Q: What does GFN1-xTB (tight binding) give for hexagonal WTiS2Se2 (#187)?
A: The bulk modulus B is 53 GPa.

Q: What does LDA give for orthorhombic HfTa2TiSi4 (#25)?
A: The volume is 15.5 Å³/atom.

Q: What does r2SCAN+rVV10 give for In2GaAlS6 (R3) (R3 order with 12% unlike pairs) (remark: doubtful: it includes the strain energy of another functional's geometry)?
A: The heat of formation is -0.90 eV per atom.

Q: What does HSE06 give for zinc-blende InP (F-43m) (+1% uniaxial strain along [111])?
A: The calculated E_gap is 1.22 eV.
As measured, unstrained InP (cubic (-43m), F-43m) has a band gap of 1.35 eV.

Q: What does PBEsol give for delta-TiN?
A: The bulk modulus B is 304 GPa.
Experiment gives TiN (Fm-3m) a bulk modulus of 282 GPa (powder, radial X-ray diffraction in a diamond-anvil cell at 54.7 degrees).

Q: What does SevenNet-l3i5 (machine-learned potential) give for RbCeOSe (Pmm2) (+3.6% biaxial strain in the (001) plane, other dimensions held)?
A: The E_strain is 16.07 meV atom⁻¹ and the ⟨σ∥⟩ (tension positive) is 2.002 GPa.

Task: estimate the r²SCAN result for monoclinic ScAlN2 (#8) (-1.5% uniaxial strain along [001]).
Answer: electron effective mass m* 0.90 m₀

Q: What does PBEsol give for tetragonal YSc2GaN4 (#139) (remark: doubtful: it includes the strain energy of another functional's geometry)?
A: The heat of formation is -1.41 eV per atom.